rhombohedral BaPb(BO3)2 (space group R-3, rhombohedral) was studied in r2SCANh (remark: without LO-TO splitting), where its top optical phonon equals 1231 cm-1.
Within r2SCANh, tetragonal Hg2GeSe4 (space group I-4, tetragonal) (remark: without LO-TO splitting) is found to have a top optical phonon of 283 cm-1.
tetragonal CuIn3Sb2Te2 (space group P-4m2, tetragonal) was studied in HSEsol (remark: without LO-TO splitting), where its top optical phonon equals 192 cm-1.
monoclinic SrAl4O7 (strontium dialuminate) (space group C2/c, monoclinic) was studied in r2SCAN (remark: without LO-TO splitting), where its top optical phonon equals 962 cm-1.
orthorhombic Ca2GeO4 (calcium orthogermanate) (space group Cmc21, orthorhombic) was studied in r2SCAN0 (remark: without LO-TO splitting), where its top optical phonon equals 766 cm-1.
wurtzite-stannite Cu2CdSiS4 was studied in HSE06 (remark: without LO-TO splitting), where its top optical phonon equals 531 cm-1.
Within r2SCANh, orthorhombic stannous tungstate (remark: without LO-TO splitting) is found to have a top optical phonon of 997 cm-1. In experiments on SnWO4 (Pnna), the highest zone-centre phonon is 778 cm⁻¹ (powder, micro-Raman spectroscopy).
Within r2SCAN, hexagonal Ca3AgHf3F20 (space group P63/m, hexagonal) (remark: without LO-TO splitting) is found to have a top optical phonon of 629 cm-1.
Within r2SCAN+U, rhombohedral BFO (space group R3c, rhombohedral) (remark: without LO-TO splitting) is found to have a top optical phonon of 654 cm-1. Measurements on BiFeO3 (R3c) find a highest zone-centre phonon of 525 cm⁻¹ (rhombohedral R3c, bulk sample, E mode, Raman spectroscopy).
orthorhombic Cs2Li3GaO4 (space group Ibam, orthorhombic) was studied in r2SCAN (remark: without LO-TO splitting), where its top optical phonon equals 635 cm-1.
BiGaO3 (space group Pcca) was studied in r2SCANh (remark: without LO-TO splitting), where its top optical phonon equals 758 cm-1.
Within r2SCAN+rVV10, orthorhombic Cs2Te3 (space group Cmc21, orthorhombic) (remark: without LO-TO splitting) is found to have a top optical phonon of 165 cm-1.